{"compound": "Ti2Nb3N5", "space_group": "R-3m, no. 166", "system": "(11-20)-plane biaxial strain: -1%", "method": "PBE", "D(E) averaged from about 0.2 eV below to about 0.2 eV above E_F [states/eV per atom]": 0.444, "elastic strain energy [meV atom⁻¹]": 3.599, "mean in-plane stress σ_∥ (positive = tensile) [GPa]": -5.639}
{"compound": "TaReSe4", "space_group": "P-6m2, no. 187", "system": "at a pressure of 1.5 GPa", "method": "PBEsol", "D(E) averaged from about 0.2 eV below to about 0.2 eV above E_F [states/eV per atom]": 0.771}
{"compound": "ordered MoSe1.5Te0.5", "space_group": "P3m1, no. 156", "system": "(0001)-plane biaxial strain: -0.8%", "method": "PET-MAD-S 1.6+D3(BJ) (machine-learned potential)", "elastic strain energy [meV atom⁻¹]": 1.357, "mean in-plane stress σ_∥ (positive = tensile) [GPa]": -1.291}
{"compound": "OsTcO6", "space_group": "P4/mmm, no. 123", "system": "at a pressure of 16 GPa", "method": "PBEsol", "remark": "doubtful", "maximum distance from Os to its first-shell neighbors [Å]": 1.825}
{"compound": "Ba2LaNbS6", "space_group": "C2/m, no. 12", "system": "(001)-plane biaxial strain: +1.6%", "method": "PBE", "volume per atom [A^3/atom]": 27.8}
{"compound": "CoFe2V2O8", "space_group": "Cmce, no. 64", "method": "PBE+U", "enthalpy of formation [eV/atom]": -1.99}
{"compound": "Pb3Cd3S2Se4", "space_group": "P4mm, no. 99", "system": "(110)-plane biaxial strain: -0.8%", "method": "r2SCAN", "remark": "doubtful: the result may have an error that comes from the set-up or the analysis", "maximum distance from Pb to its first-shell neighbors [Å]": 3.196}
{"compound": "RbZn2Al2", "space_group": "I4/mmm, no. 139", "method": "LDA", "D(E) averaged from about 0.2 eV below to about 0.2 eV above E_F [states/eV per atom]": 0.532}
{"compound": "ZrNBr (zirconium nitride bromide)", "system": "sheet, biaxial strain ε_∥ = -1%", "method": "LDA", "ionisation energy [eV]": 6.57}
{"compound": "InB2N2P", "space_group": "Amm2, no. 38", "method": "LDA", "remark": "doubtful: it includes the strain energy of another functional's geometry", "enthalpy of formation [eV/atom]": -0.11}
{"compound": "InAs", "space_group": "P4/nmm", "lab value": "InAs (F-43m): volume 27.79 Å³/atom (diffraction)", "method": "r2SCAN+rVV10", "volume per atom [A^3/atom]": 24.3}
{"compound": "Bi3SbS3Te3", "space_group": "R3m, no. 160", "system": "+1% strain applied along the [1-100] axis", "method": "PBE+D3(BJ)", "reciprocal of the direction-averaged inverse hole effective mass [m₀]": 0.260, "elastic strain energy [meV atom⁻¹]": 0.490, "uniaxial stress (+ tensile, − compressive) [GPa]": 0.560}
{"compound": "Zn2NiH4", "space_group": "Cmmm, no. 65", "method": "PET-OMat-S (machine-learned potential)", "volume per atom [A^3/atom]": 8.2}
{"compound": "Ba3Pb3V4S16", "space_group": "C2/m, no. 12", "method": "HSE06", "computed band gap E_g [eV]": 1.68}
{"compound": "tetragonal hafnium oxide", "lab value": "HfO2 (PbCl2 type, Pnma): bulk modulus 340 GPa", "method": "PET-OMat-S+D3(BJ) (machine-learned potential)", "bulk elastic modulus [GPa]": 187}
{"compound": "trigonal yttrium oxyfluoride", "system": "ε_biax = +2.4% in the (0001) plane, all other strains zero", "method": "PBE", "electron effective mass m* [m₀]": 1.34}
{"compound": "YGaAlN3", "space_group": "Cm, no. 8", "method": "GW (G₀W₀@PBE)", "computed E_g^dir [eV]": 3.607}
{"compound": "HfSi2O6", "space_group": "C222, no. 21", "system": "(100)-plane biaxial strain: -2.4%", "method": "PBEsol", "electron effective mass m* [m₀]": 0.56}
{"compound": "ordered Zr0.6Hf0.4S2", "space_group": "I4/mmm, no. 139", "system": "at a pressure of 1.5 GPa", "method": "PBE", "volume per atom [A^3/atom]": 20.0}
{"compound": "Mo9PtNiCu", "space_group": "P4mm, no. 99", "system": "(001)-plane biaxial strain: +0.8%", "method": "PBEsol", "lattice strain Δd/d_0 of the (001) planes [%]": -1.211}
{"compound": "WSe3 (tungsten triselenide)", "space_group": "P4/ncc, no. 130", "method": "GFN1-xTB (tight binding)", "volume per atom [A^3/atom]": 26.1}
{"compound": "Y2NiAlO6", "space_group": "R-3", "system": "-2% biaxial strain in the (0001) plane", "method": "PBEsol", "lattice strain Δd/d_0 of the (0001) planes [%]": 1.654}
{"compound": "RuCoNiPdSi8", "space_group": "R3m, no. 160", "method": "PET-OMat-S (machine-learned potential)", "enthalpy of formation [eV/atom]": -0.34}
{"compound": "rock salt cadmium telluride", "lab value": "CdTe (F-43m): volume 34.01 Å³/atom (diffraction)", "method": "r2SCAN", "volume per atom [A^3/atom]": 28.1}